PbLaAgSeTe2 [Cmcm] / DFT-HSE06 / calculated smallest direct gap 1.766 eV
MgInAlTe4 [I-4], -2% uniaxial strain along [100] / PBE0-1/3 / calculated smallest direct gap 3.407 eV
wurtzite GaN, +4.5% shear strain between [0001] and [1-100] / DD-r2SCANH / calculated smallest direct gap 3.409 eV [observed: unstrained GaN (P63mc): band gap 3.42 eV (direct)]
Pb3Zn2S5 [R3m] / HISS+SOC / calculated smallest direct gap 1.720 eV
LiNb3O8 [Cm], at 8 GPa / DFT-HSE06 / calculated smallest direct gap 4.090 eV [observed: LiNb3O8 (P21/c) at ambient pressure: band gap 3.76 eV (powder, diffuse reflectance)]
AlTaO4 [C2/m], on the lattice of GaTaO4 / DFT-r2SCAN / calculated smallest direct gap 4.902 eV
8H-SiC / SCAN+rVV10 / calculated smallest direct gap 3.262 eV [observed: SiC (cubic, F-43m): smallest direct gap 6.0 eV (300 K)]
SrCaZnAs2 [Cmc2_1], +1.6% biaxial strain in the (100) plane, other dimensions held / r2SCAN+SOC / calculated smallest direct gap 0.994 eV
Ba2CaSbBr2Cl [P4/mmm] / HISS / calculated smallest direct gap 1.866 eV / hole effective mass m_h* harmonically averaged over directions 0.328 mₑ / shear modulus (VRH average) 16.14 GPa / VRH Young's modulus 40.32 GPa / C11 58.69 GPa / C12 6.82 GPa
Pb6HgSe7 [I4/mmm] / DFT-HSE06 / calculated smallest direct gap 0.905 eV
Mg4ZnS2Te3 [R3m] / PBE0 / calculated smallest direct gap 2.858 eV
Pb3O4 [Pbam], +1.5% biaxial strain in the (100) plane / WC / calculated smallest direct gap 1.525 eV